First-principles data

With MACE-MPA-0 (machine-learned potential), we obtain for Pd5InGe (P4/mmm) a lowest ω_opt(Γ) (< 0 if imaginary) of 80.43 cm^-1.
With DFT (r2SCAN), we obtain for rhombohedral Cd3HgSTe3 (R3m) a lowest ω_opt(Γ) (< 0 if imaginary) of 19.31 cm^-1, an isotropic average of the lattice thermal conductivity tensor at 300 K of 1.374 W m-1 K-1, a lattice thermal conductivity κ⊥ (normal to c) at 300 K of 1.533 W m-1 K-1 and an isotopically pure lattice thermal conductivity κ_pure at 300 K, averaged over x, y and z of 1.383 W m-1 K-1.
Calculations on D022 VNi3 (uniaxial [001] strain of +1.6%) with DFT (LDA) yield a lowest ω_opt(Γ) (< 0 if imaginary) of 214.3 cm^-1.
Calculations on tetragonal Ti3Cu4 (I4/mmm) (-1% (001) biaxial strain) with DFT (r2SCAN) yield a lowest ω_opt(Γ) (< 0 if imaginary) of 118.1 cm^-1.
Calculations on tetragonal Mg3CdS4 (P-4m2) with PBE0-1/3 yield a lowest ω_opt(Γ) (< 0 if imaginary) of 65.51 cm^-1.
With SevenNet-0 (machine-learned potential), we obtain for monoclinic BaCaNi (P21/m) (uniaxial [100] strain of -2%) (remark: doubtful: it relaxed to a cell whose proportions differ from the given one's by over 8%) a lowest ω_opt(Γ) (< 0 if imaginary) of -65.84 cm^-1.
Calculations on BeCd3S4 (P-43m) with DFT-PBEsol yield a lowest ω_opt(Γ) (< 0 if imaginary) of 55.36 cm^-1, an isotropic average of the lattice thermal conductivity tensor at 300 K of 7.817 W m-1 K-1 and an isotopically pure lattice thermal conductivity κ_pure at 300 K, averaged over x, y and z of 8.096 W m-1 K-1.
Calculations on 3R-MoS2 (uniaxial [0001] strain of +2%) with rev-vdW-DF2 yield a lowest ω_opt(Γ) (< 0 if imaginary) of 279.8 cm^-1, an isotropic average of the lattice thermal conductivity tensor at 300 K of 61.97 W m-1 K-1, a lattice thermal conductivity κ⊥ (normal to c) at 300 K of 91.98 W m-1 K-1, a κL,c(300 K) of 1.946 W m-1 K-1 and an isotopically pure lattice thermal conductivity κ_pure at 300 K, averaged over x, y and z of 72.69 W m-1 K-1. In experiments on unstrained MoS2 (P63/mmc), the thermal conductivity is 50 W/(m K) (multilayer, approximate), the thermal conductivity is 105 W/(m K) (in the basal plane, 295 K, beam-offset time-domain thermoreflectance) and the thermal conductivity is 4.75 W/(m K) (along c, 295 K, time-domain thermoreflectance).
With optB86b-vdW, we obtain for cubic HfRuFeAl (F-43m) a lowest ω_opt(Γ) (< 0 if imaginary) of 192.7 cm^-1.
With HISS, we obtain for tetragonal CaRu2Ge2 (I4/mmm) a lowest ω_opt(Γ) (< 0 if imaginary) of 148.3 cm^-1.
Calculations on hexagonal Ta2Nb3CN4 (P-6m2) with PET-OMat-S (machine-learned potential) yield a lowest ω_opt(Γ) (< 0 if imaginary) of 89.19 cm^-1.
With DFT-PBEsol, we obtain for rhombohedral Sc2Co3Ga (R-3m) (uniaxial [1-100] strain of +0.5%) a lowest ω_opt(Γ) (< 0 if imaginary) of 96.05 cm^-1.